Benchmark for CsFeCl4 (Pnma)

Volume. Calculations give 31.52 Å³/atom with r2SCAN+U+rVV10. In the lab it is 32.85 Å³/atom (diffraction).

Density. Calculations give 2.9 g/cm³ with r2SCAN+U+rVV10. Experiment gives 2.74 g/cm³ (BaSO4 type, single crystal).